Simulation summary

Compound & Symmetry & System & Functional & Remark & Result & observed \\
\hline
cubic V8N & #225 & - & GGA-PBEsol & - & D(E) averaged from about 0.2 eV below to about 0.2 eV above E_F 1.502 states/eV per atom & - \\
hcp Rh & P63/mmc & at 12 GPa & LDA & - & D(E) averaged from about 0.2 eV below to about 0.2 eV above E_F 1.469 states/eV per atom; orientationally averaged unscreened plasma frequency 8.990 eV; basal-plane Drude plasma energy ħω_p 8.413 eV; ω_p ∥ c 10.04 eV; (ρλ)_avg over directions 3.520 10⁻¹⁶ Ω m²; bulk resistivity × MFP, basal plane 4.344 10⁻¹⁶ Ω m² & Rh (Fm-3m): product of resistivity and mean free path 4.5 10⁻¹⁶ Ω m² (film, by Fuchs' model, Fuchs-Sondheimer fit of resistivity against thickness); Rh (Fm-3m) at ambient pressure: plasma energy 4.16 eV (from infrared Drude fit, optical), plasma energy 5.19 eV (from infrared Drude fit, optical) \\
Heusler NbRu2Ga & - & - & WC & - & D(E) averaged from about 0.2 eV below to about 0.2 eV above E_F 0.072 states/eV per atom & - \\
L12 TiCo3 & Pm-3m & -3.6% biaxial strain in the (111) plane, other dimensions held & r²SCAN & doubtful & D(E) averaged from about 0.2 eV below to about 0.2 eV above E_F 0.787 states/eV per atom; ⟨v_F⟩ 2.985 10⁵ m/s; DOS spin polarization near E_F -91.01 %; highest spin moment of any atom 1.219 μ_B; strain energy 52.26 meV atom⁻¹; mean in-plane stress (negative in compression) -22.21 GPa & - \\
La3AuCu2 & P4/mmm & on the lattice of La3AuZn2 & r²SCAN & doubtful & D(E) averaged from about 0.2 eV below to about 0.2 eV above E_F 0.773 states/eV per atom & - \\
cubic Co3NiMn4 & #229 & - & LDA & - & D(E) averaged from about 0.2 eV below to about 0.2 eV above E_F 1.208 states/eV per atom; DOS spin polarization near E_F 37.94 %; highest spin moment of any atom 2.693 μ_B & - \\
trigonal CrGa2O4 & #164 & - & TASK & - & D(E) averaged from about 0.2 eV below to about 0.2 eV above E_F 0.312 states/eV per atom; DOS spin polarization near E_F 80.03 %; highest spin moment of any atom 3.576 μ_B & - \\
D019 Fe3Ga & - & +0.8% biaxial strain in the (10-10) plane & optB86b-vdW & - & D(E) averaged from about 0.2 eV below to about 0.2 eV above E_F 0.772 states/eV per atom; DOS spin polarization near E_F 6.31 %; highest spin moment of any atom 2.162 μ_B & unstrained Fe3Ga (Fm-3m): ordered moment 1.7 μB (for Fe) \\
cubic Y3InN & #221 & - & AM05 & - & D(E) averaged from about 0.2 eV below to about 0.2 eV above E_F 0.379 states/eV per atom; shear modulus (VRH average) 68.92 GPa; E_VRH 165.2 GPa; elastic tensor component C11 188.4 GPa; elastic tensor component C12 42.65 GPa; elastic tensor component C44 66.41 GPa & - \\
trigonal ditantalum silicide (Ta2Si) & #164 & -1% biaxial strain in the (10-10) plane & LDA & - & D(E) averaged from about 0.2 eV below to about 0.2 eV above E_F 0.431 states/eV per atom; ⟨v_F⟩ 5.094 10⁵ m/s & - \\
tetragonal Li3Te2 & #99 & - & SCAN & - & D(E) averaged from about 0.2 eV below to about 0.2 eV above E_F 0.401 states/eV per atom & - \\
Cd2HfZn3 & P4/mmm & on the lattice of Mg2HfZn3 & r²SCAN & - & D(E) averaged from about 0.2 eV below to about 0.2 eV above E_F 0.280 states/eV per atom & - \\